First-principles data

ordered NaZnGe0.5Sn0.5 [P-6m2, No. 187] by GGA-PBEsol => softest optical mode frequency at q = 0 (negative if unstable) -47.61 cm^-1
Hf2TaN2 [R3m] by GGA-PBEsol => formation enthalpy -1.23 eV atom⁻¹
YSc2AlInN5 [Cm, No. 8] by r²SCAN => volume per atom 11.8 Å³ per atom
elpasolite K2NaInF6 by DD-PBE0 => theoretical energy gap 11.38 eV
scheelite SrWO4 [I41/a], -0.75% uniaxial strain along [110] by SOGGA => theoretical energy gap 4.48 eV
Pb2HfTiO6 [Cm] by LDA+U => directional harmonic mean hole mass ⟨1/mh*⟩⁻¹ 1.150 mₑ, PbHfO3–PbTiO3 mixing energy (Ima2 endmembers as reference) 6.000 meV/atom
Rb2CaMgF6 [Fm-3m, No. 225], at p = 1.5 GPa by LDA => theoretical energy gap 6.73 eV
TiVGaAl [Pmmm] by HSE06 => softest optical mode frequency at q = 0 (negative if unstable) 189.2 cm^-1
PtSeTe [C2/m, No. 12], +0.75% [010]/[001] shear strain by rVV10 (remark: without LO-TO splitting) => highest phonon wavenumber at q = 0 (without LO–TO splitting) 193 cm^-1
Y2SiSe [P4/mmm, No. 123], lattice parameters set to Sc2SiSe values by optB88-vdW => electronic density of states near the Fermi level (within about 0.2 eV) 0.208 states/eV per atom, average Fermi velocity 5.846 10⁵ m/s
In3Al3P5As [Cm, No. 8] by GGA-PBEsol => volume per atom 23.2 Å³ per atom
half-Heusler TiPdGe, +1.5% (110) biaxial strain by LDA => volume per atom 16.8 Å³ per atom; vs observed: unstrained TiPdGe (P-62m): volume 15.52 Å³/atom (293 K, diffraction)
Hf4PtPd [P4/mmm, No. 123], -2.4% uniaxial strain parallel to [001] by TM => theoretical energy gap 0.00 eV
AlIn5P6 [P-31m, No. 162] by PET-OMat-S (machine-learned potential) => bulk elastic modulus 71 GPa
KBaSrO6I [R3, No. 146] by r²SCAN => conduction-band effective mass 0.58 mₑ
CaYCuS3 [C2/m, No. 12] by SG4 => directional harmonic mean hole mass ⟨1/mh*⟩⁻¹ 0.487 mₑ
YPtSb [F-43m, No. 216], -2.25% [111] uniaxial strain, lateral dimensions fixed by r2SCAN0 => theoretical energy gap 1.50 eV; vs observed: unstrained YPtSb (F-43m): band gap 0.16 eV (high-temperature resistivity)
ordered SnHg0.5Zn1.5Te3 [P3m1, No. 156] by GGA-PBEsol (remark: without LO-TO splitting) => highest phonon wavenumber at q = 0 (without LO–TO splitting) 178 cm^-1
NbFeIr6 [P-6m2, No. 187] by LDA (remark: not the ground state) => magnetization M 0.33 μ_B/atom
SrMgLaIn [P4mm, No. 99] by LAK => electronic density of states near the Fermi level (within about 0.2 eV) 0.713 states/eV per atom, average Fermi velocity 3.519 10⁵ m/s
stannite Cu2ZnSnSe4 by GGA-PBEsol (remark: doubtful) => directionally averaged lattice thermal conductivity κL at 300 K 7.647 W/m-K, lattice contribution to the thermal conductivity normal to the c axis at 300 K 7.902 W/m-K, lattice thermal conductivity in the c direction at 300 K 7.137 W/m-K, average κL at 300 K (isotopically pure) 7.760 W/m-K; vs observed: thermal conductivity 3.2 W/(m K) (stannite, 298 K)
HfZrPt4Ni2 [I4/mmm] by LAK (remark: doubtful: it includes the strain energy of another functional's geometry) => HfPt2Ni–ZrPt2Ni mixing energy (P4/mmm endmembers as reference) 1.394 meV/atom
Nb [Fddd, No. 70], +0.75% (010) biaxial strain by GGA-PBEsol => theoretical energy gap 0.00 eV; vs observed: unstrained Nb (phase not stated): band gap 0 eV (a metal, no gap)
Ti2S2SeTe [P3m1] by r2SCAN+D3(BJ) => calculated density 4.700 g cm⁻³, nearest-neighbor distance averaged over all atoms 2.515 angstrom, a-axis length 3.508 angstrom, unit-cell edge length c 12.14 angstrom, average distance from the Ti site to its 6 nearest neighbors 2.538 angstrom
CuPS3 [P4_2/mnm, No. 136], +3.6% uniaxial strain parallel to [001] by r²SCAN => softest optical mode frequency at q = 0 (negative if unstable) 42.82 cm^-1, one-third of the trace of the high-frequency dielectric tensor 6.655, static refractive index n(0) averaged over directions 2.580
SnGeSi [P3m1, No. 156] by GGA-PBEsol => a-axis length 4.141 angstrom, unit-cell edge length c 20.57 angstrom, calculated density 4.770 g cm⁻³, nearest-neighbor distance averaged over all atoms 2.488 angstrom
BaAgGe3 [I4mm, No. 107] by HSE06 => electronic density of states near the Fermi level (within about 0.2 eV) 0.172 states/eV per atom
PNO [Cc, No. 9] by HSE06 => volume per atom 12.8 Å³ per atom
ordered Cd0.75Mg0.25Se [R3m, No. 160] by GGA-PBEsol => formation enthalpy -0.73 eV atom⁻¹
ordered Ba0.5Ca0.5Cu2Si2N [Cmmm, No. 65] by LAK (remark: doubtful: it includes the strain energy of another functional's geometry) => formation enthalpy -0.42 eV atom⁻¹
Sr2LuSbO6 [C2/m, No. 12] by r²SCAN => theoretical smallest valence-to-conduction band gap at the same k-point 4.642 eV
HfZrIr2As2 [P-4m2] by PBEsol+U => bulk elastic modulus 174 GPa